{"formula": "Ni2B", "sg": "I4/mcm", "case": "(101) surface, 8.1 Å film", "xc": "DFT-LDA", "theoretical band gap [eV]": 0.00, "expt.": "bulk Ni2B (I4/mcm): band gap = 0 eV (metallic, no gap)"}
{"formula": "rhombohedral Ga4C3", "sg": "R-3m", "case": "neutral interstitial C, 28-atom supercell, Ga-rich conditions", "xc": "DFT (PBE)", "remark": "doubtful", "formation energy [eV]": 2.92}
{"formula": "monoclinic LiNaCO3", "sg": "C2/m", "xc": "DFT (PBEsol)", "volume [Å³ per atom]": 10.8, "expt.": "LiNaCO3 (P1): volume = 10.78 Å³/atom (295 K, diffraction)"}
{"formula": "Cr3Si-type AlNb3", "case": "Hf substitutional on Nb, sublattice concentration 1/24", "xc": "DFT (PBEsol)", "substitution energy [eV]": 0.09}
{"formula": "(11-20) rhombohedral ZnCdLi2P2 surface", "sg": "R3m", "case": "8.4 Å slab", "xc": "DFT (PBE)", "electron affinity [eV]": 3.12}
{"formula": "NbWSe4", "sg": "P-6m2", "case": "Cl substituting for Se (next to 3 Nb), 1 in 16", "xc": "PET-MAD-S 1.6 (machine-learned potential)", "remark": "doubtful: it includes the strain energy of another functional's geometry", "substitution energy [eV]": -1.02}
{"formula": "(1 1 0) fct PtCo surface", "case": "11.3 Å slab", "xc": "CHGNet 0.3.0 (machine-learned potential)", "surface energy [J/m²]": 1.28}
{"formula": "trigonal Al6AgCo3Ru2", "sg": "P-3m1", "case": "Cd substitutional on Al (next to 3 Ag, 6 Al, 4 Co and 1 Ru), 5.56% Cd doping", "xc": "WC", "density of states within about 0.4 eV of the Fermi level [states/eV per atom]": 0.554, "spin polarisation near the Fermi level [%]": -1.23, "net spin moment of the cell [μB]": 0.761, "largest spin moment on one atom [μB]": 0.136}
{"formula": "WTa", "case": "(100) slab, about 8 Å thick, with molybdenum in place of the outermost tantalum", "xc": "DFT (PBEsol)", "work function [eV]": 4.13}
{"formula": "delafossite CuInO2", "sg": "R-3m", "case": "(10-10) surface, 5.8 Å film", "xc": "r²SCAN+D3(BJ)", "work function [eV]": 5.72}
{"formula": "cubic PtSiS", "sg": "P2_13", "case": "neutral Si vacancy defect, simulation box of 24 atoms", "xc": "DFT (PBEsol)", "theoretical widest gap near the Fermi level [eV]": 0.616, "theoretical gap between filled and empty levels [eV]": 0.434}
{"formula": "(1 1 0) Heusler InCo2Fe surface", "sg": "Fm-3m", "case": "8.3 Å slab", "xc": "DFT (PBEsol)", "density of states within about 0.2 eV of the Fermi level [states/eV per atom]": 0.922, "spin polarisation near the Fermi level [%]": -41.12, "largest spin moment on one atom [μB]": 2.759}
{"formula": "cubic In2Pt", "sg": "Fm-3m", "case": "neutral Pt vacancy defect, 24-atom supercell, In-rich conditions", "xc": "WC", "remark": "doubtful: it includes the strain energy of another functional's geometry", "formation energy [eV]": 0.50}
{"formula": "(0 0 1) orthorhombic Mo2WSi6 surface", "sg": "C222", "case": "19.9 Å slab", "xc": "DFT (PBE)", "theoretical band gap [eV]": 0.00}
{"formula": "(0 0 1) FeSi-type AlPt surface", "case": "4.9 Å slab", "xc": "DFT (PBE)", "work function [eV]": 4.79}
{"formula": "trigonal ZnMgSSe", "sg": "P3m1", "xc": "PBE+D3", "theoretical widest gap near the Fermi level [eV]": 1.995, "theoretical gap between filled and empty levels [eV]": 1.995}
{"formula": "monoclinic SnGeSeTe", "sg": "Pm", "xc": "rev-vdW-DF2", "mean spacing of the layers [Å]": 11.58}
{"formula": "trigonal GaAlTeSe", "sg": "P3m1", "xc": "PBE+D4", "formation energy [eV per atom]": -0.48}
{"formula": "hexagonal NbTaN2", "sg": "P-6m2", "case": "neutral Nb vacancy defect, simulation box of 36 atoms", "xc": "DFT (PBE)", "mean outward shift of the defect site's first shell of neighbours [Å]": 0.105, "largest shift of a host atom [Å]": 0.158}
{"formula": "monoclinic BiSbTe3", "sg": "P2/m", "case": "atomically thin sheet, 2L", "xc": "DFT-LDA", "electron affinity [eV]": 4.67}
{"formula": "Ti2CSn MAX phase", "case": "In substitutional on Sn, biaxially strained by +1.6% in the ordered crystal's own (0001) plane, 1 out of 8", "xc": "r²SCAN+D3(BJ)+SOC", "density of states within about 0.4 eV of the Fermi level [states/eV per atom]": 0.446}
{"formula": "ZrGeO4", "sg": "I-4m2", "xc": "PET-OMat-S (machine-learned potential)", "volume [Å³ per atom]": 12.8, "expt.": "ZrGeO4 (I41/a): volume = 10.41 Å³/atom (diffraction)"}
{"formula": "NbPO5", "sg": "P4/nmm", "case": "Ge substituting for P, 1 in 4", "xc": "WC", "theoretical widest gap near the Fermi level [eV]": 3.310, "theoretical gap between filled and empty levels [eV]": 0.000}
{"formula": "4H-ZnS", "xc": "SevenNet-l3i5 (machine-learned potential)", "volume [Å³ per atom]": 20.3, "expt.": "volume = 19.81 Å³/atom (4-layer polytype, diffraction)"}